trigonal AlGaN<sub>2</sub> in P3m1, +1.5% (0001) biaxial strain by PBE -> electron effective mass 0.25 m_0
cubic SnLa<sub>3</sub> in Pm-3m by PBEsol -> density of states within about 0.2 eV of the Fermi energy 1.296 states/eV per atom, G<sub>VRH</sub> 27.29 GPa, aggregate Young's modulus Y (VRH) 68.96 GPa, elastic constant C<sub>11</sub> 73.82 GPa, elastic constant C<sub>12</sub> 35.95 GPa, elastic constant C<sub>44</sub> 34.87 GPa
rhombohedral IrSr<sub>3</sub>LiO<sub>6</sub> in R-3c, +1% (0001) biaxial strain by CHGNet 0.3.0 (machine-learned potential) -> strain energy 1.299 meV/atom, average in-plane stress (tensile positive) 1.532 GPa
trigonal Nb<sub>2</sub>CO in P3m1 by PBE -> incompressibility 191 GPa
rhombohedral copper indium telluride in R-3m by PET-OMat-S (machine-learned potential) -> incompressibility 57 GPa; vs experimental value: CuInTe2 (I-42d): bulk modulus 36 GPa
cubic Ag<sub>2</sub>TiZn in Fm-3m by PET-OMAD-S (machine-learned potential) -> G<sub>VRH</sub> 32.49 GPa, aggregate Young's modulus Y (VRH) 89.30 GPa, elastic constant C<sub>11</sub> 129.6 GPa, elastic constant C<sub>12</sub> 112.8 GPa, elastic constant C<sub>44</sub> 72.79 GPa, VRH Poisson's ratio 0.374
monoclinic PtSn<sub>2</sub>HfSe<sub>8</sub> in C2/m by WC -> calculated E<sub>g</sub> 0.16 eV
AlB2-type vanadium diboride in P6/mmm, uniaxial strain ε = +1.6% along [1-100] by PBEsol (remark: without LO-TO splitting) -> maximum zone-center phonon frequency (no LO-TO splitting) 934 cm-1
trigonal AlCuAg in P3m1 by MACE-MPA-0 (machine-learned potential) -> mean atomic volume 15.2 Å3/atom
AlB2 in P6/mmm, -1.5% biaxial strain in the (0001) plane by PBE -> lowest optical phonon frequency at Γ (imaginary shown as negative) 310.1 cm-1
rhombohedral HgB<sub>2</sub>TiO<sub>6</sub> in R-3, -1.5% (0001) biaxial strain by PBEsol+U -> calculated E<sub>g</sub> 2.20 eV
Na2HPO4 in P21, -1% uniaxial strain along [010] by PBEsol -> strain energy 0.304 meV/atom, σ (uniaxial, tension positive) -0.644 GPa